Simulation summary

DFT-PBE run on aluminium nitride (#186), keeping the NbN lattice finished: theoretical band gap = 2.0 eV [measured: unstrained AlN (wurtzite, P63mc): band gap 6.2 eV (298 K)]
DFT-PBE run on TaNbAsBi (#44), pressurized to 7.5 GPa finished: theoretical band gap = 0.0 eV
DFT-PBEsol run on Li6MgF8 (Fm-3m), -2% biaxial strain in the (110) plane finished: theoretical band gap = 8.5 eV
HSE06@PBE run on Mg2Cd2SeTe3 (Fmm2), +2.4% biaxial strain in the (001) plane, other dimensions held finished: theoretical band gap = 2.0 eV
PBE+U run on cubic perovskite lead(II) titanate finished: theoretical band gap = 1.9 eV
HSE06@PBE run on In2Na2GeS6 (#9), +1.5% [100] uniaxial strain finished: theoretical band gap = 3.2 eV [measured: unstrained In2Na2GeS6 (Cc): band gap 3.17 eV (powder, 298 K, UV-vis diffuse reflectance)]
r²SCAN+rVV10 run on diantimony tritelluride (#166), biaxially strained by -1% in the (0001) plane finished: theoretical band gap = 0.4 eV [measured: unstrained Sb2Te3 (tetradymite, R-3m): band gap 0.3 eV (298 K)]
PBE0@PBE run on AlGa2N3 (#156) finished: theoretical band gap = 4.3 eV [measured: AlGa2N3 (alloy, P63mc): band gap 4.09 eV (film, photoluminescence peak)]
GW (G0W0 from PBE) run on YSeH (#187), +1.2% [11-20] uniaxial strain finished: theoretical band gap = 2.3 eV
DFT (r2SCAN) run on LiCs2SbI6 (#225), biaxially strained by -1.5% in the (001) plane finished: theoretical band gap = 1.9 eV
hybrid DFT (HSE06) run on LaNaPI (#123), keeping the NaLaAsI lattice finished: theoretical band gap = 0.8 eV
AM05 run on RhRu (#5) finished: theoretical band gap = 0.0 eV
DFT-PBEsol run on Ga2InAs3 (#44) (remark: doubtful: the gap is so narrow that the bands may be crossed or inverted) finished: theoretical band gap = 0.0 eV
DFT (r2SCAN) run on rutile-type tantalum(IV) oxide, biaxially strained by +1% in the (001) plane finished: theoretical band gap = 0.0 eV [measured: TaO2 (P42/mnm): band gap 0.3 eV (film, spectroscopic ellipsometry)]
PBE0 run on zinc-blende GaP (F-43m) finished: theoretical band gap = 3.0 eV [measured: band gap 2.3 eV (zinc-blende, indirect)]
GW (G0W0 from LDA) run on ordered Zr0.5Hf0.5O2 (#115), keeping the ZrTiO4 lattice finished: theoretical band gap = 6.0 eV
HSEsol run on B4 zinc monoxide finished: theoretical band gap = 2.3 eV [measured: band gap 3.2 eV (wurtzite)]
HSE06@PBE run on ordered ZnS0.25Se0.5Te0.25 (#6) finished: theoretical band gap = 1.5 eV
HSE06@PBE run on Ag3NaI4 (#215) finished: theoretical band gap = 2.9 eV
DFT-PBE run on ordered K0.5Rb0.5Au (#225), biaxially strained by -1.6% in the (001) plane finished: theoretical band gap = 0.0 eV
DFT (r2SCAN) run on cadmium monosulfide (#186) finished: theoretical band gap = 1.6 eV [measured: CdS (wurtzite, zincblende): band gap 2.42 eV (300 K, direct)]
RPBE run on NaAgClBr (R3m), -0.75% biaxial strain in the (0001) plane finished: theoretical band gap = 2.5 eV
r²SCAN+rVV10 run on Nb2Pd3Se8 (#55) finished: theoretical band gap = 0.7 eV
DFT-PBE run on NiCo3Fe4 (#123) finished: theoretical band gap = 0.0 eV